First-principles data

crystal	space group	system	method	remark	result	experimental value
ordered Na0.5Li0.5TaS2	P-3m1, No. 164	-	HSE06	-	calculated smallest direct gap 2.057 eV	-
ZrSnS2Se2	Pm, No. 6	-	HSE06	-	calculated smallest direct gap 1.080 eV	-
RbNbO3	R3m, No. 160	-	r2SCAN	-	calculated smallest direct gap 3.870 eV	-
titanite-type CaSi2O5	C2/c, No. 15	-	AM05	-	calculated smallest direct gap 5.323 eV	-
ScWN3	Ama2, No. 40	-	GW (G₀W₀@HSE06)	-	calculated smallest direct gap 2.838 eV	-
thenardite-type Cd2SiO4	-	-	HSE06	-	calculated smallest direct gap 3.316 eV	-
Se	P3121	-	HSE06+D3(BJ)	-	calculated smallest direct gap 1.457 eV	smallest direct gap = 1.95 eV (at an unstated temperature)
CsK2RhCl6	R-3, No. 148	6 GPa	HSE06	-	calculated smallest direct gap 3.677 eV	-
MoN2	P-6m2, No. 187	4 GPa	HSE06	-	calculated smallest direct gap 1.825 eV	-
ordered LaAl0.5Ga0.5O3	R-3, No. 148	-	HSE06	-	calculated smallest direct gap 5.952 eV	-
Cs2K2ZnP2	R-3m, No. 166	(11-20) biaxial strain, ε = +1.5%	r2SCAN	-	calculated smallest direct gap 1.482 eV	-
MgCdSe2	P-4m2	+1.5% biaxial strain in the (100) plane	HSE06	-	calculated smallest direct gap 2.214 eV	-
SnHfSi2O8	Cmmm, No. 65	-	PBEsol	-	calculated smallest direct gap 2.780 eV	-
ordered In0.25Al0.75Sb0.5As0.5	Cm, No. 8	-	LDA	doubtful: the gap is so narrow that the bands may be crossed or inverted	calculated smallest direct gap 0.068 eV	-
Ba3SrNb2O9	P-3m1, No. 164	(10-10) biaxial strain, ε = -4.5%	HSE06	-	calculated smallest direct gap 4.405 eV; strain energy 35.66 meV atom⁻¹; average in-plane stress (σxx + σyy)/2 (tensile > 0) -8.271 GPa	-
ordered Ba0.5Ca0.5SeO3	R-3, No. 148	-	r²SCAN+D3(BJ)	-	calculated smallest direct gap 4.935 eV	-
IBr	P21/c, No. 14	1 GPa	HSE06+D3(BJ)	doubtful: it relaxed to a cell whose proportions differ from the given one's by over 8%	calculated smallest direct gap 2.686 eV	-
ordered In0.25Ga0.75P0.5Sb0.5	P-4m2, No. 115	(001) biaxial strain, ε = -1%	HSE06	-	calculated smallest direct gap 0.766 eV; strain energy 1.721 meV atom⁻¹; average in-plane stress (σxx + σyy)/2 (tensile > 0) -1.081 GPa	-
Pb3HgSe2Te2	R3m	-	PBEsol	-	calculated smallest direct gap 0.581 eV	-
Pb2MgI6	P-31m, No. 162	-	GW (G₀W₀@r²SCAN)	-	calculated smallest direct gap 3.798 eV	-
Cu2HgSiSSe3	Cm	-	PBEsol	doubtful: the gap is so narrow that the bands may be crossed or inverted	calculated smallest direct gap 0.128 eV	-
ordered GaP0.8Sb0.2	R3m, No. 160	1.5 GPa	HSE06	-	calculated smallest direct gap 0.672 eV	-
NaIrTe2	P-3m1, No. 164	-	HSE06	-	calculated smallest direct gap 1.495 eV; harmonic mean of the directional hole effective masses 0.548 m_e; G_VRH 29.56 GPa; modulus of elasticity (Hill average) 74.55 GPa; elastic constant C11 133.7 GPa; elastic constant C12 41.49 GPa	-
ferruccite (NaBF4)	-	-	HSE06	-	calculated smallest direct gap 10.48 eV	-
h-BN	P63/mmc	-	DD-RSH-CAM	-	calculated smallest direct gap 7.085 eV	BN (hexagonal (layered), P63/mmc): smallest direct gap = 6.42 eV (film, 300 K, photocurrent excitation spectroscopy)
ordered Mg0.25Zn0.75O	P3m1, No. 156	+2.25% axial strain along [0001] at fixed cross-section	PBE0	-	calculated smallest direct gap 3.531 eV	Mg0.25Zn0.75O (alloy, wurtzite, P63mc): band gap = 3.8 eV (film, 300 K, optical absorption)
Ba2Lu2O5	P4/mmm, No. 123	-	LC-ωPBE+SOC	-	calculated smallest direct gap 8.627 eV	-
InAsO4	Cmcm, No. 63	-	r2SCAN	-	calculated smallest direct gap 2.519 eV	-
In3Ga5P2As6	R3m	+1.2% shear strain between [1-100] and [0001]	GAM	doubtful: the gap is so narrow that the bands may be crossed or inverted	calculated smallest direct gap 0.102 eV	-
CdIn2SiN4	I-42m, No. 121	15 GPa	DSH	-	calculated smallest direct gap 2.710 eV	-
AgCu2SbTe4	I-42m, No. 121	4 GPa	HSE06	doubtful	calculated smallest direct gap 0.461 eV	-
ilmenite-type ZnTiO3	R-3, No. 148	+2.25% axial strain along [0001] at fixed cross-section	HSE06	-	calculated smallest direct gap 4.768 eV	unstrained ZnTiO3 (R-3): band gap = 3.1 eV